Computed values

Q: What does r2SCAN give for monoclinic Ca7Ru16SiO48 (No. 8)?
A: The largest atomic moment is 1.40 μB, the magnetisation is 0.00 T and the lead of parallel spins over the best other order is -131 meV per magnetic atom.

Task: estimate the r2SCAN result for Al15Sn8WO32 (P1).
Answer: volume 14.4 Å³/atom

Q: What does HSE06 give for trigonal Na2Ba6Nb2O9(PO4)2 (No. 164)?
A: The formation energy is -2.88 eV/atom.

Q: What does r2SCAN give for a neutral Ti vacancy in ilmenite CdTiO3 (R-3)?
A: The change of the net moment by a vacancy is 0.00 μB.

Task: estimate the HSE06 result for monoclinic sodium tetrachloroindate (No. 12).
Answer: calculated band gap 4.54 eV

Q: What does PBEsol give for hexagonal Ta5Si3N (No. 193)?
A: The formation energy is -0.79 eV/atom.

Q: What does r2SCAN+rVV10 give for Ba2Hf7O16 (R-3)?
A: The elongation of the equilibrium shape is 1.41, the flatness of the equilibrium shape is 1, the share of the equilibrium shape on its main form of face is 84 %, the mean surface energy of the equilibrium shape is 1.18 J/m², the formation energy of a 5 nm particle is -3.625 eV per atom and the sphericity of the equilibrium shape is 0.836.

Task: estimate the r2SCAN result for the (001) surface of La9As5O5 (P4/n).
Answer: adsorption energy of whole H2 in r2SCAN -0.07 eV

Q: What does r2SCAN+rVV10 give for Sc5SbTe4 (I4/m)?
A: The magnetic moment is 0.00 μB/atom.

Q: What does r2SCAN give for orthorhombic Dy2Pd4Ga3 (No. 64)?
A: The shear modulus is 36 GPa and the Young's modulus is 97 GPa.

Task: estimate the G0W0 with spin-orbit coupling result for rhombohedral Mg2TeSe (No. 160).
Answer: calculated band gap 3.28 eV

Task: estimate the the study of a defect (r2SCAN+rVV10, against HSE06's band edges) result for Ge at the Se position (Ge_Se) in orthorhombic Cd4SeS3 (No. 31).
Answer: defect's formation energy in mid-gap, under the growth that favours it 2.43 eV

Q: What does PBEsol give for monoclinic Ba6Ca7 (No. 12)?
A: The shear modulus is 6 GPa and the Young's modulus is 16 GPa.

Task: estimate the r2SCAN+rVV10 result for tetragonal Sc4Mg3 (No. 139).
Answer: volume 23.4 Å³/atom

Q: What does HSE06+D3 give for tetragonal AgMg2AlTe4 (No. 121)?
A: The magnetic moment is 0.00 μB/atom.

Q: What does r2SCAN give for the (111) surface of Mn2Co21B6 (Fm-3m)?
A: The adsorption energy of H2O by r2SCAN is -0.60 eV, the adsorption energy of NH3 by r2SCAN is -1.06 eV and the adsorption energy of H2O less that of NH3 by r2SCAN is 0.46 eV.

Task: estimate the r2SCAN+rVV10 result for cubic cobalt sulfarsenide (No. 198).
Answer: formation energy -0.51 eV/atom

Task: estimate the r2SCAN result for orthorhombic SrZnAl (No. 62).
Answer: volume 24.1 Å³/atom

Task: estimate the r2SCAN+rVV10 result for monoclinic YSb3Se6 (No. 11).
Answer: magnetic moment 0.00 μB/atom

Q: What does r2SCAN give for the (001) surface of KRh2As2 (I4/mmm)?
A: The surface energy is 0.36 J/m2.

Q: What does r2SCAN give for tetragonal Ca2Pt7GaP3 (No. 119)?
A: The calculated band gap is 0.00 eV.

Q: What does r2SCAN+rVV10 give for Lu2O3 (Ia-3)?
A: The magnetic moment is 0.00 μB/atom.

Q: What does r2SCAN give for cubic vanadium (No. 221) (NSP calculation)?
A: The volume is 13.4 Å³/atom.
Measurements on V (Im-3m) find a volume of 13.94 Å³/atom (diffraction).

Q: What does r2SCAN, with the LDA for the positron give for LiNbO3-type ZnSnO3 (R3c) (vacancy: Zn)?
A: The positron lifetime in the perfect crystal is 148 ps and the share of the positron within 2 Å of the missing Zn is 79 %.

Q: What does r2SCAN give for the (111) surface of MoIr5 (Cmmm)?
A: The surface energy is 3.07 J/m2.

Q: What does r2SCAN+rVV10 give for tetragonal HgSnAs2 (No. 115)?
A: The magnetic moment is 0.00 μB/atom.

Task: estimate the RPBE result for trigonal Fe3AlSi2 (No. 164) (slab: large).
Answer: adsorption energy of O by RPBE -0.521 eV

Task: estimate the r2SCAN+rVV10 result for cubic Ba2CaTeO6 (No. 225).
Answer: magnetic moment 0.00 μB/atom

Q: What does r2SCAN give for interstitial He (He_i) in tetragonal ScPdPt6 (No. 123)?
A: The binding energy of one added He atom is -4.10 eV, the volume that one added He atom takes up is 8.3 Å³ and the change of the cell's net moment with one He atom added is 0.00 μB.

Q: What does r2SCAN give for orthorhombic SrBrCl (No. 62)?
A: The magnetic moment is 0.00 μB/atom.

Q: What does r2SCAN give for the (131) face of orthorhombic SmCoGe2 (No. 63)?
A: The adsorption energy of whole NH3 in r2SCAN is -1.00 eV.

Task: estimate the r2SCAN result for cubic K3BiTe3 (No. 198).
Answer: volume 40.6 Å³/atom
Experiment gives it a volume of 39.82 Å³/atom (diffraction).